{"formula": "InTlPt10AsP", "sg": "No. 25", "xc": "LAK", "electronic density of states near the Fermi level (within about 0.4 eV) [states/eV per atom]": 0.205}
{"formula": "CoAl", "sg": "P-6m2", "xc": "MEAM (force field)", "cell volume per atom [Å³/atom]": 13}
{"formula": "SnGe", "sg": "P-3m1", "case": "(10-10) surface, 7.6 Å film, hydrogen-capped", "xc": "PBE", "E_surf with the bulk solid and H2 molecules as reference states [J m-2]": 0.259}
{"formula": "WGeSi (0 0 1)", "sg": "No. 63", "case": "slab thickness = 4.6 Å", "xc": "PBE", "work function Φ [eV]": 4.9}
{"formula": "ZrBaTe6", "sg": "No. 38", "case": "2D sheet, thickness of 2 layers", "xc": "PBE+D3(BJ)", "remark": "doubtful", "cleavage energy Ecl [J m-2]": 0.5}
{"formula": "LaSO (1 1 0)", "sg": "No. 64", "case": "slab thickness = 13.4 Å", "xc": "r²SCAN", "calculated band-gap energy [eV]": 2.1, "experimental value": "LaSO (Cmce): optical gap = 2.56 eV (the onset of absorption within the sulphur pairs, at an unstated temperature, by diffuse reflectance, on a powder)"}
{"formula": "NiRuSi2", "case": "(110)-oriented film, thickness ≈ 8 Å, Co substituted for the outermost Ru", "xc": "PBE", "work function Φ [eV]": 4.8}
{"formula": "rhombohedral In2O3", "xc": "HSE06@PBE", "calculated maximum gap around the Fermi energy [eV]": 2.397, "calculated energy separation between the highest filled and lowest empty states [eV]": 2.397, "experimental value": "band gap = 3.0 eV (corundum type, approximate)"}
{"formula": "GaAl3In4Se12", "sg": "No. 146", "case": "neutral indium-site vacancy (site 1 of 4), supercell of 40 atoms", "xc": "HSE03", "remark": "doubtful", "total magnetic moment per cell [μ_B]": 1, "highest spin moment of any atom [μ_B]": 0.345}
{"formula": "ordered Si0.5Ge0.5O2 (1 0 0)", "sg": "No. 65", "case": "slab thickness = 6.1 Å", "xc": "PW91", "electron affinity χ [eV]": 5.2}
{"formula": "VNbCO (11-20)", "sg": "No. 160", "case": "slab thickness = 9.1 Å", "xc": "r²SCAN", "specific surface energy [J m-2]": 2.5}
{"formula": "TaYO4", "sg": "No. 119", "xc": "PBEsol", "calculated minimum direct band gap [eV]": 2.961, "experimental value": "TaYO4 (C2/c): optical gap = 5.0 eV (single crystal, absorption edge from Tauc plots of polarized transmittance)"}
{"formula": "WSeTe", "sg": "No. 62", "xc": "PBE+D3(BJ)", "cell volume per atom [Å³/atom]": 22}
{"formula": "Sn2ZnMgO6", "sg": "No. 146", "xc": "LDA", "bulk modulus B [GPa]": 171}
{"formula": "InSb", "sg": "No. 129", "xc": "PBE+D3(BJ)", "electronic density of states near the Fermi level (within about 0.2 eV) [states/eV per atom]": 0.262, "mean Fermi velocity ⟨vF⟩ [10⁵ m/s]": 6.338}
{"formula": "FeCrB4", "sg": "No. 187", "case": "neutral boron-site vacancy (site 1 of 2), supercell of 24 atoms", "xc": "LDA", "electronic density of states near the Fermi level (within about 0.4 eV) [states/eV per atom]": 0.522, "spin polarisation near the Fermi level [%]": -2.93, "highest spin moment of any atom [μ_B]": 0.688}
{"formula": "Zn4SO3", "sg": "No. 215", "case": "substitutional nitrogen impurity at the oxygen site, substituted fraction x = 1/12", "xc": "PBE", "remark": "doubtful", "substitutional energy [eV]": 4.3}
{"formula": "ordered In0.5Al0.5N (11-20)", "sg": "No. 156", "case": "slab thickness = 5.0 Å", "xc": "PBEsol+D3", "ionization potential [eV]": 5.1}
{"formula": "AlInAg2Se4 (1 0 0)", "sg": "No. 82", "case": "slab thickness = 12.0 Å", "xc": "PBEsol", "ionization potential [eV]": 5.8}
{"formula": "YSeH (11-20)", "sg": "No. 187", "case": "slab thickness = 9.5 Å", "xc": "PBEsol", "electron affinity χ [eV]": 3.1}
{"formula": "ordered W0.5Mo0.5S2", "sg": "No. 8", "case": "2D sheet, layer number N = 1", "xc": "MACE-MPA-0+D3(BJ) (machine-learned potential)", "formation energy per atom [eV/atom]": -0.9}
{"formula": "MgZn5O6", "sg": "P3m1", "case": "N substituting for O (site 2 of 6), 1 in 18", "xc": "LDA", "remark": "doubtful: it includes the strain energy of another functional's geometry", "substitutional energy [eV]": 4.4}
{"formula": "ordered SnAs0.25P0.75", "sg": "No. 221", "xc": "PBE", "density [g cm⁻³]": 5.915, "average nearest-neighbor distance [Å]": 2.825, "lattice constant a [Å]": 5.651, "average distance from P to its 6 nearest neighbors [Å]": 2.825, "average distance from As to its 6 nearest neighbors [Å]": 2.825}
{"formula": "Ga4Te2SeS", "sg": "P3m1", "case": "neutral Ga vacancy (site 4 of 4), 32-atom cell, from the pure elements", "xc": "PBE+D3(BJ)", "formation energy [eV]": 1.8}